| compound | symmetry | case | method | result | measured |
|---|---|---|---|---|---|
| NiAg7 | Fm-3m | - | r²SCAN | unit cell dimension a 8.067 angstrom; D<sub>calc</sub> 10.30 g/cm3; ⟨d<sub>NN</sub>⟩ 2.852 angstrom | - |
| monoclinic K<sub>2</sub>AcScSe<sub>4</sub> | P2/m, No. 10 | - | r²SCAN | unit cell dimension a 7.461 angstrom; unit-cell parameter b 4.296 angstrom; c lattice constant 8.018 angstrom; D<sub>calc</sub> 4.523 g/cm3; ⟨d<sub>NN</sub>⟩ 2.971 angstrom; β (conventional cell) 107.9 ° | - |
| tetragonal AgIn<sub>2</sub>PSe<sub>2</sub> | I-4m2, No. 119 | -1% (001) biaxial strain | HSE06 | unit cell dimension a 4.162 angstrom; c lattice constant 18.82 angstrom; D<sub>calc</sub> 5.362 g/cm3; ⟨d<sub>NN</sub>⟩ 2.588 angstrom; min. P–1NN distance 2.550 angstrom; maximum first-shell P–neighbour separation r<sub>max</sub> 2.550 angstrom | - |
| rhombohedral Hf<sub>2</sub>ZnN | R-3m, No. 166 | +2.4% (0001) biaxial strain | r²SCAN | unit cell dimension a 3.292 angstrom; c lattice constant 20.24 angstrom; D<sub>calc</sub> 11.44 g/cm3; ⟨d<sub>NN</sub>⟩ 2.412 angstrom; min. N–1NN distance 2.260 angstrom; maximum first-shell N–neighbour separation r<sub>max</sub> 2.260 angstrom | - |
| hexagonal KAgF<sub>2</sub> | P6<sub>3</sub>/mmc, No. 194 | -3% (11-20) biaxial strain | r²SCAN | unit cell dimension a 3.478 angstrom; c lattice constant 11.86 angstrom; D<sub>calc</sub> 4.784 g/cm3; ⟨d<sub>NN</sub>⟩ 2.501 angstrom; min. F–1NN distance 2.483 angstrom; maximum first-shell F–neighbour separation r<sub>max</sub> 2.840 angstrom | - |
| tetragonal ScCuTe<sub>2</sub> | P-42<sub>1</sub>m, No. 113 | - | r²SCAN | unit cell dimension a 6.635 angstrom; c lattice constant 4.574 angstrom; D<sub>calc</sub> 5.997 g/cm3; ⟨d<sub>NN</sub>⟩ 2.732 angstrom | - |
| α-sodium disulfide | - | - | r²SCAN | unit cell dimension a 7.549 angstrom; c lattice constant 5.356 angstrom; D<sub>calc</sub> 2.075 g/cm3; ⟨d<sub>NN</sub>⟩ 2.496 angstrom | a = 7.629, c = 5.394 Å (X-ray rotation and powder photographs), density 2.01 g/cm³ (α, Na2O2 type) |
| monoclinic tungsten mononitride | Cm, No. 8 | - | r²SCAN | unit cell dimension a 7.152 angstrom; unit-cell parameter b 2.916 angstrom; c lattice constant 4.267 angstrom; D<sub>calc</sub> 15.09 g/cm3; ⟨d<sub>NN</sub>⟩ 2.085 angstrom; β (conventional cell) 101.8 ° | WN (phase not stated): density 15940 kg/m³, or 15.94 g/cm³ |
| hexagonal Au<sub>5</sub>Ag | P-62m, No. 189 | - | r²SCAN | unit cell dimension a 5.001 angstrom; c lattice constant 4.852 angstrom; D<sub>calc</sub> 17.26 g/cm3; ⟨d<sub>NN</sub>⟩ 2.887 angstrom | - |
| orthorhombic Ni<sub>2</sub>Al | Cmc2<sub>1</sub>, No. 36 | under 10 GPa | r²SCAN | unit cell dimension a 2.529 angstrom; unit-cell parameter b 7.988 angstrom; c lattice constant 6.566 angstrom; D<sub>calc</sub> 7.230 g/cm3; ⟨d<sub>NN</sub>⟩ 2.398 angstrom; min. Al–1NN distance 2.354 angstrom | - |
| KPtO6I | P312 | - | r²SCAN | unit cell dimension a 5.184 angstrom; c lattice constant 6.018 angstrom; D<sub>calc</sub> 5.419 g/cm3; ⟨d<sub>NN</sub>⟩ 2.013 angstrom | - |
| orthorhombic HfTi<sub>2</sub>O | Cmmm, No. 65 | - | r²SCAN | unit cell dimension a 4.629 angstrom; unit-cell parameter b 8.332 angstrom; c lattice constant 3.008 angstrom; D<sub>calc</sub> 8.310 g/cm3; ⟨d<sub>NN</sub>⟩ 2.139 angstrom | - |
| monoclinic Cs<sub>2</sub>Ac<sub>2</sub>SeS<sub>3</sub> | Pm, No. 6 | - | r²SCAN | unit cell dimension a 7.821 angstrom; unit-cell parameter b 4.516 angstrom; c lattice constant 8.607 angstrom; D<sub>calc</sub> 5.130 g/cm3; ⟨d<sub>NN</sub>⟩ 3.176 angstrom; β (conventional cell) 107.7 ° | - |
| orthorhombic Ti<sub>2</sub>WMoS<sub>2</sub>Se<sub>6</sub> | Pmm2, No. 25 | -1% (010) biaxial strain | r2SCAN+D3(BJ) | unit cell dimension a 3.289 angstrom; unit-cell parameter b 12.73 angstrom; c lattice constant 5.796 angstrom; D<sub>calc</sub> 6.252 g/cm3; ⟨d<sub>NN</sub>⟩ 2.482 angstrom; min. W–1NN distance 2.522 angstrom | - |
| orthorhombic Na<sub>2</sub>CuAs | Cmcm, No. 63 | uniaxial strain ε = -1% along [001] | HSE06 | unit cell dimension a 8.840 angstrom; unit-cell parameter b 7.222 angstrom; c lattice constant 5.285 angstrom; D<sub>calc</sub> 3.631 g/cm3; ⟨d<sub>NN</sub>⟩ 2.678 angstrom; min. As–1NN distance 2.339 angstrom | - |
| tetragonal VSn | I4/mmm, No. 139 | - | PBEsol | unit cell dimension a 3.167 angstrom; c lattice constant 14.85 angstrom; D<sub>calc</sub> 7.566 g/cm3; ⟨d<sub>NN</sub>⟩ 2.667 angstrom | - |